DFT results

Q: What does SevenNet-l3i5 (machine-learned potential) give for Sn2Bi2Te4S (Cm)?
A: The volume is 34 Å³/atom.

Q: What does PBEsol give for MnPdLaGe2 (I-4m2, No. 119) (external pressure of 5 GPa)?
A: The volume is 18 Å³/atom.

Task: estimate the r²SCAN result for ZrBi2CaO6 (R3, No. 146) (external pressure of 4.5 GPa).
Answer: volume 14 Å³/atom

Q: What does PET-OMat-S (machine-learned potential) give for MgCd2Se3 (Imm2, No. 44)?
A: The volume is 29 Å³/atom.

Task: estimate the PET-MAD-S 1.6 (machine-learned potential) result for La4Te2Se2H3F (Cm, No. 8).
Answer: volume 22 Å³/atom

Task: estimate the PBEsol result for V2MoCu (Fm-3m).
Answer: volume 13 Å³/atom

Task: estimate the PBEsol result for In2ScN3 (P-3m1, No. 164) (ε_biax = -1% in the (0001) plane).
Answer: volume 12 Å³/atom

Task: estimate the r²SCAN result for Pb5SrSe6 (C2/m, No. 12).
Answer: volume 30 Å³/atom

Task: estimate the HISS result for Zn2SiGeSb4 (I-4, No. 82).
Answer: volume 28 Å³/atom

Task: estimate the SOGGA result for Pt3PdSe4 (C2/m, No. 12).
Answer: volume 18 Å³/atom

Q: What does r²SCAN give for AuLaF6 (Fm-3m, No. 225)?
A: The volume is 22 Å³/atom.

Task: estimate the vdW-DF-cx result for InV2 (I4/mmm, No. 139).
Answer: volume 16 Å³/atom

Task: estimate the rev-vdW-DF2 result for Hg3STe2 (Imm2, No. 44).
Answer: volume 33 Å³/atom

In the lab, MoIr3 (P63/mmc) shows a volume of 14.29 Å³/atom (diffraction).
Task: estimate the HSE06 result for MoIr3 (P63/mmc).
Answer: volume 14 Å³/atom

Task: estimate the HSE06 result for Sc4AsS3 (I4/mmm, No. 139).
Answer: volume 18 Å³/atom

Q: What does MACE-MPA-0 (machine-learned potential) give for PtPd2MnO6 (Cmmm, No. 65)?
A: The volume is 12 Å³/atom.

Task: estimate the LDA result for TlRhTiMg (F-43m, No. 216).
Answer: volume 16 Å³/atom

Task: estimate the r2SCAN+D3(BJ) result for CuC2N3 (Cmcm).
Answer: volume 13 Å³/atom

In the lab, TaN (P-62m) at ambient pressure shows a volume of 11.34 Å³/atom (diffraction).
Task: estimate the r2SCAN+SOC result for tantalum nitride (P-62m, No. 189) (external pressure of 4 GPa).
Answer: volume 11 Å³/atom

Task: estimate the Stillinger-Weber (force field) result for ordered Cd0.6Hg0.4Te (R3m, No. 160).
Answer: volume 34 Å³/atom

Q: What does PET-OMAD-S (machine-learned potential) give for TiYN2 (C2/m, No. 12)?
A: The volume is 11 Å³/atom.

Q: What does HSE06 give for WRuO4 (I4_1md, No. 109)?
A: The volume is 11 Å³/atom.

Q: What does HSEsol give for InY2Mg (Immm, No. 71)?
A: The volume is 26 Å³/atom.

Q: What does r²SCAN give for RbLaIn2Cl6 (R3) (-0.8% biaxial strain in the (10-10) plane)?
A: The volume is 36 Å³/atom.

Task: estimate the LDA result for Ga3SbN2 (Cmc2_1, No. 36).
Answer: volume 15 Å³/atom

Q: What does r2SCAN+D4 give for lithium aluminum disulfide (R-3m, No. 166)?
A: The volume is 19 Å³/atom.

Experimentally, unstrained TiS2 (P-3m1) has a volume of 18.96 Å³/atom (diffraction).
Task: estimate the r2SCAN+D3(BJ) result for 1T-titanium disulfide (-1% [11-20] uniaxial strain).
Answer: volume 19 Å³/atom

Task: estimate the WC result for CdCaF4 (P4/mmm, No. 123).
Answer: volume 13 Å³/atom

Q: What does r²SCAN give for GaPS2TeSe (P1, No. 1)?
A: The volume is 27 Å³/atom.

Task: estimate the vdW-DF2 result for SnAl4Sb (P4/mmm, No. 123).
Answer: volume 26 Å³/atom

Task: estimate the LDA result for MoW2Nb (F-43m, No. 216).
Answer: volume 16 Å³/atom

In experiments on unstrained BN (F-43m), the volume is 5.91 Å³/atom (diffraction).
Q: What does GFN1-xTB (tight binding) give for r-boron nitride (-1% [11-20] uniaxial strain)?
A: The volume is 9 Å³/atom.